Computed values

formula  space group  system  measured  theory  remark  total magnetic moment per atom [μB per atom]
L10 CoPt  -  biaxial ε_∥ = -0.75%, (001) plane  unstrained CoPt (P4/mmm): net moment = 1.2 μB/atom  WC  -  1.1
FeCoSn4  I422, #97  -  -  optB86b-vdW  -  0.1
Ca2MnO3  Immm, #71  uniaxial strain ε = +1.2% along [010]  -  r²SCAN  -  0.0
VTiSe3Te  Cm, #8  -  -  r2SCAN+D3(BJ)  -  0.2
Sc2Ni9Ga  P4/mmm, #123  biaxial ε_∥ = -2.4%, (001) plane  -  GGA-PBEsol  -  0.1
Cu3Nb2S8  P-3m1, #164  lattice fixed to that of Pd3Nb2S8  -  rVV10  -  0.1
CuZrF6 (copper(II) hexafluorozirconate)  P-1, #2  -  -  GGA-PBEsol  -  0.1
CoPt12Rh3  P4/mmm  -  -  GGA-PBEsol  -  0.2
ScCo5  P6/mmm, #191  lattice fixed to that of YCo5  -  GGA-PBEsol  -  1.2
Sc4RuCo  P4/mmm, #123  ε_biax = +1.5% in the (001) plane, all other strains zero  -  r²SCAN  -  0.2
CrFe2AuN  P4/mmm, #123  -  -  PBEsol+SOC  -  1.2
CrV2CN2  I4/mmm  on the lattice of CrNb2CN2  -  GGA-PBEsol  doubtful  0.3
CrSi (chromium monosilicide)  Pm-3m, #221  -  -  revTPSS  -  0.8
V2Pt3S3Se7  P3m1  -  -  v2-sregTM  -  0.2
Ge2MnTe4  R-3m, #166  -  -  vdW-DF-cx  -  0.5
Mn5B2  C2/c, #15  -  -  HSE12s  -  2.8
Mn3Si  Pm-3n  at 4 GPa  -  r²SCAN  -  1.2
TiMn2Te6  C2/m  -  -  rev-vdW-DF2  -  0.5
Li2UO3  C2/m, #12  -  -  rMS-RPBEl  -  0.3
Co2AuCu2In  P3m1  at 16 GPa  -  r²SCAN  -  0.4
Ti2CuAl3  P6_3/mmc, #194  shear strain of +3.6% between the [11-20] and [0001] directions  -  HSE  -  0.3
Zr2ReTe6  C2/m  -  -  rev-vdW-DF2  doubtful  0.1
MgMnCoPt  P-42m  +1% biaxial strain in the (100) plane  -  HSE  -  1.5
IrCo4Ni3  P3m1, #156  -  -  vdW-DF  -  1.1